Calculated properties

Compound & Space group & Method & Result & observed \\
\hline
Zr3GeO8 & I-42m & Boltzmann equation in r2SCAN & wave-like tunneling fraction of the lattice thermal conductivity at 300 K from the Boltzmann transport equation with r2SCAN 10.89 %; κ_L,max/κ_L,min at 300 K (r2SCAN, BTE) 1.26; minimum principal component of κ_ph(300 K) from the BTE at the r²SCAN level 3.91 W/(m K); average relative linewidth ⟨Γ/ω⟩ at 300 K from the r2SCAN phonon Boltzmann equation 2.33 %; average lattice thermal conductivity at 300 K from the Boltzmann transport equation with r2SCAN 4.58 W/(m K); mean phonon thermal conductivity κ_ph at 300 K and 20 nm grain size calculated with the r2SCAN functional 2.88 W/(m K) & - \\
InCdSbTe & R3m & Boltzmann equation in r2SCAN+rVV10 & wave-like tunneling fraction of the lattice thermal conductivity at 300 K from the Boltzmann transport equation with r2SCAN 1.05 %; κ_L,max/κ_L,min at 300 K (r2SCAN, BTE) 1.05; minimum principal component of κ_ph(300 K) from the BTE at the r²SCAN level 5.27 W/(m K); average relative linewidth ⟨Γ/ω⟩ at 300 K from the r2SCAN phonon Boltzmann equation 1.89 %; direction-averaged lattice thermal conductivity κ_L at 300 K from dispersion-corrected r2SCAN 5.5 W/(m K) & - \\
ordered Mg0.75Zn0.25S & P-43m & Boltzmann equation in r2SCAN & wave-like tunneling fraction of the lattice thermal conductivity at 300 K from the Boltzmann transport equation with r2SCAN 1.53 %; κ_L,max/κ_L,min at 300 K (r2SCAN, BTE) 1.00; minimum principal component of κ_ph(300 K) from the BTE at the r²SCAN level 17.73 W/(m K); average relative linewidth ⟨Γ/ω⟩ at 300 K from the r2SCAN phonon Boltzmann equation 0.77 %; average lattice thermal conductivity at 300 K (r2SCAN) 17.7 W/(m K) & - \\
CuGa2AsTe2 & I-4m2 & Boltzmann equation in r2SCAN & wave-like tunneling fraction of the lattice thermal conductivity at 300 K from the Boltzmann transport equation with r2SCAN 0.49 %; κ_L,max/κ_L,min at 300 K (r2SCAN, BTE) 1.68; minimum principal component of κ_ph(300 K) from the BTE at the r²SCAN level 9.09 W/(m K); average relative linewidth ⟨Γ/ω⟩ at 300 K from the r2SCAN phonon Boltzmann equation 0.73 %; average lattice thermal conductivity at 300 K (r2SCAN) 13.2 W/(m K) & - \\
GaMgAgSe3 & Cm & Boltzmann equation in r2SCAN+rVV10 & wave-like tunneling fraction of the lattice thermal conductivity at 300 K from the Boltzmann transport equation with r2SCAN 6.67 %; κ_L,max/κ_L,min at 300 K (r2SCAN, BTE) 1.92; minimum principal component of κ_ph(300 K) from the BTE at the r²SCAN level 1.06 W/(m K); average relative linewidth ⟨Γ/ω⟩ at 300 K from the r2SCAN phonon Boltzmann equation 3.62 %; average lattice thermal conductivity at 300 K from the Boltzmann transport equation with r2SCAN 1.47 W/(m K); direction-averaged lattice thermal conductivity κ_L for 20 nm grains at 300 K from dispersion-corrected r2SCAN 0.795 W/(m K) & - \\
defect chalcopyrite In2HgTe4 & - & Boltzmann equation in r2SCAN & wave-like tunneling fraction of the lattice thermal conductivity at 300 K from the Boltzmann transport equation with r2SCAN 2.51 %; κ_L,max/κ_L,min at 300 K (r2SCAN, BTE) 1.01; minimum principal component of κ_ph(300 K) from the BTE at the r²SCAN level 1.54 W/(m K); average relative linewidth ⟨Γ/ω⟩ at 300 K from the r2SCAN phonon Boltzmann equation 1.57 %; average lattice thermal conductivity at 300 K (r2SCAN) 1.5 W/(m K) & - \\
ZrCeSrBaO6 & P-1 & Boltzmann equation in r2SCAN & wave-like tunneling fraction of the lattice thermal conductivity at 300 K from the Boltzmann transport equation with r2SCAN 34.30 %; κ_L,max/κ_L,min at 300 K (r2SCAN, BTE) 1.16; minimum principal component of κ_ph(300 K) from the BTE at the r²SCAN level 1.48 W/(m K); average frequency-normalised phonon broadening at 300 K at the r2SCAN level 5.2 %; average lattice thermal conductivity at 300 K from the Boltzmann transport equation with r2SCAN 1.61 W/(m K) & - \\
Cs2Pt3Se4 & Fmmm & Boltzmann equation in r2SCAN+rVV10 & wave-like tunneling fraction of the lattice thermal conductivity at 300 K from the Boltzmann transport equation with r2SCAN 3.54 %; κ_L,max/κ_L,min at 300 K (r2SCAN, BTE) 5.97; minimum principal component of κ_ph(300 K) from the BTE at the r²SCAN level 0.48 W/(m K); average relative linewidth ⟨Γ/ω⟩ at 300 K from the r2SCAN phonon Boltzmann equation 1.14 %; direction-averaged lattice thermal conductivity κ_L at 300 K from dispersion-corrected r2SCAN 2 W/(m K) & - \\
KAlF4 & P21/m & Boltzmann equation in r2SCAN & wave-like tunneling fraction of the lattice thermal conductivity at 300 K from the Boltzmann transport equation with r2SCAN 19.86 %; lattice thermal conductivity anisotropy κ_max/κ_min at 300 K (r2SCAN) 3.41; minimum over directions of the r2SCAN lattice thermal conductivity (LTC) at 300 K 1.49 W/(m K); average frequency-normalised phonon broadening at 300 K at the r2SCAN level 3.9 %; average lattice thermal conductivity at 300 K from the Boltzmann transport equation with r2SCAN 3.57 W/(m K) & - \\
indium arsenate & P21/c & Boltzmann equation in r2SCAN & wave-like tunneling fraction of the lattice thermal conductivity at 300 K from the Boltzmann transport equation with r2SCAN 4.08 %; κ_L,max/κ_L,min at 300 K (r2SCAN, BTE) 1.44; minimum over directions of the r2SCAN lattice thermal conductivity (LTC) at 300 K 8.10 W/(m K); average relative linewidth ⟨Γ/ω⟩ at 300 K from the r2SCAN phonon Boltzmann equation 1.83 %; average lattice thermal conductivity at 300 K from the Boltzmann transport equation with r2SCAN 9.51 W/(m K) & - \\
Rh2O3(II)-type indium oxide & - & Boltzmann equation in r2SCAN & wave-like tunneling fraction of the lattice thermal conductivity at 300 K from the Boltzmann transport equation with r2SCAN 4.00 %; κ_L,max/κ_L,min at 300 K (r2SCAN, BTE) 1.02; minimum principal component of κ_ph(300 K) from the BTE at the r²SCAN level 11.72 W/(m K); average relative linewidth ⟨Γ/ω⟩ at 300 K from the r2SCAN phonon Boltzmann equation 1.90 %; average lattice thermal conductivity at 300 K from the Boltzmann transport equation with r2SCAN 11.83 W/(m K); mean phonon thermal conductivity κ_ph at 300 K and 20 nm grain size calculated with the r2SCAN functional 3.83 W/(m K) & In2O3 (cubic, Ia-3): thermal conductivity 13.09 W/(m K) (single crystal, 298 K) \\
Ba3SbBO3 & P63/mmc & Boltzmann equation in r2SCAN+rVV10 & wave-like tunneling fraction of the lattice thermal conductivity at 300 K from the Boltzmann transport equation with r2SCAN 6.09 %; κ_L,max/κ_L,min at 300 K (r2SCAN, BTE) 1.15; lattice thermal conductivity along the least conductive direction at 300 K (dispersion-corrected r2SCAN) 1.89 W/(m K); average relative linewidth ⟨Γ/ω⟩ at 300 K from the r2SCAN phonon Boltzmann equation 2.95 %; average lattice thermal conductivity at 300 K from the Boltzmann transport equation with r2SCAN 2.07 W/(m K) & - \\
Pb3RaO4 & P-62c & Boltzmann equation in r2SCAN & wave-like tunneling fraction of the lattice thermal conductivity at 300 K from the Boltzmann transport equation with r2SCAN 15.63 %; κ_L,max/κ_L,min at 300 K (r2SCAN, BTE) 3.34; minimum over directions of the r2SCAN lattice thermal conductivity (LTC) at 300 K 0.73 W/(m K); average relative linewidth ⟨Γ/ω⟩ at 300 K from the r2SCAN phonon Boltzmann equation 5.60 %; average lattice thermal conductivity at 300 K from the Boltzmann transport equation with r2SCAN 1.30 W/(m K) & - \\
BiBaSe3 & P212121 & Boltzmann equation in r2SCAN & wave-like tunneling fraction of the lattice thermal conductivity at 300 K from the Boltzmann transport equation with r2SCAN 41.55 %; lattice thermal conductivity anisotropy κ_max/κ_min at 300 K (r2SCAN) 1.42; minimum over directions of the r2SCAN lattice thermal conductivity (LTC) at 300 K 0.37 W/(m K); average frequency-normalised phonon broadening at 300 K at the r2SCAN level 4.4 %; average lattice thermal conductivity at 300 K from the Boltzmann transport equation with r2SCAN 0.46 W/(m K) & - \\
ZnCdTeSe & R3m & Boltzmann equation in r2SCAN & wave-like tunneling fraction of the lattice thermal conductivity at 300 K from the Boltzmann transport equation with r2SCAN 1.05 %; κ_L,max/κ_L,min at 300 K (r2SCAN, BTE) 1.13; minimum principal component of κ_ph(300 K) from the BTE at the r²SCAN level 6.41 W/(m K); average relative linewidth ⟨Γ/ω⟩ at 300 K from the r2SCAN phonon Boltzmann equation 1.76 %; average lattice thermal conductivity at 300 K (r2SCAN) 6.97 W/(m K) & - \\
Hf2Ba3O7 & I4/mmm & Boltzmann equation in r2SCAN & wave-like tunneling fraction of the lattice thermal conductivity at 300 K from the Boltzmann transport equation with r2SCAN 9.00 %; κ_L,max/κ_L,min at 300 K (r2SCAN, BTE) 1.90; minimum principal component of κ_ph(300 K) from the BTE at the r²SCAN level 2.70 W/(m K); average relative linewidth ⟨Γ/ω⟩ at 300 K from the r2SCAN phonon Boltzmann equation 2.79 %; average lattice thermal conductivity at 300 K from the Boltzmann transport equation with r2SCAN 4.31 W/(m K) & - \\
CaB2C6 & Fmm2 & Boltzmann equation in r2SCAN & wave-like tunneling fraction of the lattice thermal conductivity at 300 K from the Boltzmann transport equation with r2SCAN 1.00 %; κ_L,max/κ_L,min at 300 K (r2SCAN, BTE) 8.22; minimum principal component of κ_ph(300 K) from the BTE at the r²SCAN level 10.15 W/(m K); average frequency-normalised phonon broadening at 300 K at the r2SCAN level 0.9 %; average lattice thermal conductivity at 300 K (r2SCAN) 55.45 W/(m K) & - \\
beta-tungsten disilicide & - & Boltzmann equation in r2SCAN & wave-like tunneling fraction of the lattice thermal conductivity at 300 K from the Boltzmann transport equation with r2SCAN 1.54 %; κ_L,max/κ_L,min at 300 K (r2SCAN, BTE) 1.42; minimum principal component of κ_ph(300 K) from the BTE at the r²SCAN level 12.61 W/(m K); average relative linewidth ⟨Γ/ω⟩ at 300 K from the r2SCAN phonon Boltzmann equation 0.72 %; average lattice thermal conductivity at 300 K from the Boltzmann transport equation with r2SCAN 14.37 W/(m K); mean phonon thermal conductivity κ_ph at 300 K and 20 nm grain size calculated with the r2SCAN functional 4.56 W/(m K) & WSi2 (tetragonal, I4/mmm): thermal conductivity 0.48 W/(cm K) \\
stannite-type copper zinc silicon sulfide & - & Boltzmann equation in r2SCAN & wave-like tunneling fraction of the lattice thermal conductivity at 300 K from the Boltzmann transport equation with r2SCAN 2.00 %; κ_L,max/κ_L,min at 300 K (r2SCAN, BTE) 1.14; minimum principal component of κ_ph(300 K) from the BTE at the r²SCAN level 7.02 W/(m K); average relative linewidth ⟨Γ/ω⟩ at 300 K from the r2SCAN phonon Boltzmann equation 2.30 %; average lattice thermal conductivity at 300 K (r2SCAN) 7.7 W/(m K) & - \\
β-gallium oxide & C2/m & Boltzmann equation in r2SCAN & wave-like tunneling fraction of the lattice thermal conductivity at 300 K from the Boltzmann transport equation with r2SCAN 1.76 %; lattice thermal conductivity anisotropy κ_max/κ_min at 300 K (r2SCAN) 1.65; minimum over directions of the r2SCAN lattice thermal conductivity (LTC) at 300 K 13.47 W/(m K); average frequency-normalised phonon broadening at 300 K at the r2SCAN level 1.3 %; average lattice thermal conductivity at 300 K from the Boltzmann transport equation with r2SCAN 17.50 W/(m K) & thermal conductivity 21 W/(m K) (β) \\
GaAlSnTe & Cc & Boltzmann equation in r2SCAN+rVV10 & wave-like tunneling fraction of the lattice thermal conductivity at 300 K from the Boltzmann transport equation with r2SCAN 0.71 %; κ_L,max/κ_L,min at 300 K (r2SCAN, BTE) 1.19; minimum principal component of κ_ph(300 K) from the BTE at the r²SCAN level 7.98 W/(m K); average relative linewidth ⟨Γ/ω⟩ at 300 K from the r2SCAN phonon Boltzmann equation 1.02 %; average lattice thermal conductivity at 300 K from the Boltzmann transport equation with r2SCAN 8.58 W/(m K) & - \\
ilmenite-type nickel titanate & - & Boltzmann equation in r2SCAN & wave-like tunneling fraction of the lattice thermal conductivity at 300 K from the Boltzmann transport equation with r2SCAN 4.06 %; average relative linewidth ⟨Γ/ω⟩ at 300 K from the r2SCAN phonon Boltzmann equation 2.13 % & - \\
Si2BP & I-42d & Boltzmann equation in r2SCAN & wave-like tunneling fraction of the lattice thermal conductivity at 300 K from the Boltzmann transport equation with r2SCAN 0.29 %; κ_L,max/κ_L,min at 300 K (r2SCAN, BTE) 1.02; minimum principal component of κ_ph(300 K) from the BTE at the r²SCAN level 161.65 W/(m K); average relative linewidth ⟨Γ/ω⟩ at 300 K from the r2SCAN phonon Boltzmann equation 0.19 %; average lattice thermal conductivity at 300 K from the Boltzmann transport equation with r2SCAN 162.63 W/(m K) & - \\
ZnAl2Se4 & I-4 & Boltzmann equation in r2SCAN & wave-like tunneling fraction of the lattice thermal conductivity at 300 K from the Boltzmann transport equation with r2SCAN 1.00 %; κ_L,max/κ_L,min at 300 K (r2SCAN, BTE) 1.22; minimum principal component of κ_ph(300 K) from the BTE at the r²SCAN level 8.73 W/(m K); average relative linewidth ⟨Γ/ω⟩ at 300 K from the r2SCAN phonon Boltzmann equation 0.70 %; average lattice thermal conductivity at 300 K from the Boltzmann transport equation with r2SCAN 9.38 W/(m K); mean phonon thermal conductivity κ_ph at 300 K and 20 nm grain size calculated with the r2SCAN functional 2.09 W/(m K) & - \\
hafnium disulfide & P-3m1 & Boltzmann equation in r2SCAN+rVV10 & wave-like tunneling fraction of the lattice thermal conductivity at 300 K from the Boltzmann transport equation with r2SCAN 1.00 %; average relative linewidth ⟨Γ/ω⟩ at 300 K from the r2SCAN phonon Boltzmann equation 2.80 % & - \\
Zr2RaO5 & C2/m & Boltzmann equation in r2SCAN & wave-like tunneling fraction of the lattice thermal conductivity at 300 K from the Boltzmann transport equation with r2SCAN 25.46 %; κ_L,max/κ_L,min at 300 K (r2SCAN, BTE) 2.01; minimum principal component of κ_ph(300 K) from the BTE at the r²SCAN level 1.52 W/(m K); average relative linewidth ⟨Γ/ω⟩ at 300 K from the r2SCAN phonon Boltzmann equation 3.32 %; average lattice thermal conductivity at 300 K (r2SCAN) 2.16 W/(m K) & - \\
CaZn2F6 & P-31m & Boltzmann equation in r2SCAN & wave-like tunneling fraction of the lattice thermal conductivity at 300 K from the Boltzmann transport equation with r2SCAN 9.61 %; κ_L,max/κ_L,min at 300 K (r2SCAN, BTE) 1.36; minimum principal component of κ_ph(300 K) from the BTE at the r²SCAN level 4.16 W/(m K); average relative linewidth ⟨Γ/ω⟩ at 300 K from the r2SCAN phonon Boltzmann equation 3.11 %; average lattice thermal conductivity at 300 K (r2SCAN) 5.16 W/(m K) & - \\
InGeSe & R-3m & Boltzmann equation in r2SCAN+rVV10 & wave-like tunneling fraction of the lattice thermal conductivity at 300 K from the Boltzmann transport equation with r2SCAN 0.36 %; average relative linewidth ⟨Γ/ω⟩ at 300 K from the r2SCAN phonon Boltzmann equation 0.59 % & - \\
ilmenite-type zinc metatitanate & R-3 & Boltzmann equation in r2SCAN & wave-like tunneling fraction of the lattice thermal conductivity at 300 K from the Boltzmann transport equation with r2SCAN 9.17 %; κ_L,max/κ_L,min at 300 K (r2SCAN, BTE) 1.20; minimum principal component of κ_ph(300 K) from the BTE at the r²SCAN level 5.37 W/(m K); average relative linewidth ⟨Γ/ω⟩ at 300 K from the r2SCAN phonon Boltzmann equation 3.19 %; average lattice thermal conductivity at 300 K from the Boltzmann transport equation with r2SCAN 6.09 W/(m K); mean phonon thermal conductivity κ_ph at 300 K and 50 nm grain size calculated with the r2SCAN functional 3.6 W/(m K) & - \\
takedaite (calcium orthoborate) & - & Boltzmann equation in r2SCAN & wave-like tunneling fraction of the lattice thermal conductivity at 300 K from the Boltzmann transport equation with r2SCAN 37.88 %; κ_L,max/κ_L,min at 300 K (r2SCAN, BTE) 1.07; minimum over directions of the r2SCAN lattice thermal conductivity (LTC) at 300 K 1.98 W/(m K); average relative linewidth ⟨Γ/ω⟩ at 300 K from the r2SCAN phonon Boltzmann equation 4.01 %; average lattice thermal conductivity at 300 K from the Boltzmann transport equation with r2SCAN 2.07 W/(m K) & - \\
chalcopyrite CuGaS2 & I-42d & Boltzmann equation in r2SCAN+rVV10 & wave-like tunneling fraction of the lattice thermal conductivity at 300 K from the Boltzmann transport equation with r2SCAN 1.00 %; κ_L,max/κ_L,min at 300 K (r2SCAN, BTE) 1.12; minimum principal component of κ_ph(300 K) from the BTE at the r²SCAN level 12.04 W/(m K); average relative linewidth ⟨Γ/ω⟩ at 300 K from the r2SCAN phonon Boltzmann equation 2.20 %; direction-averaged lattice thermal conductivity κ_L at 300 K from dispersion-corrected r2SCAN 12.5 W/(m K) & thermal conductivity 9.3 W/(m K) (295 K) \\
Ga2Mg3Se6 & R3 & Boltzmann equation in r2SCAN+rVV10 & wave-like tunneling fraction of the lattice thermal conductivity at 300 K from the Boltzmann transport equation with r2SCAN 2.00 %; κ_L,max/κ_L,min at 300 K (r2SCAN, BTE) 1.08; minimum principal component of κ_ph(300 K) from the BTE at the r²SCAN level 4.14 W/(m K); average relative linewidth ⟨Γ/ω⟩ at 300 K from the r2SCAN phonon Boltzmann equation 1.30 %; direction-averaged lattice thermal conductivity κ_L at 300 K from dispersion-corrected r2SCAN 4.25 W/(m K) & - \\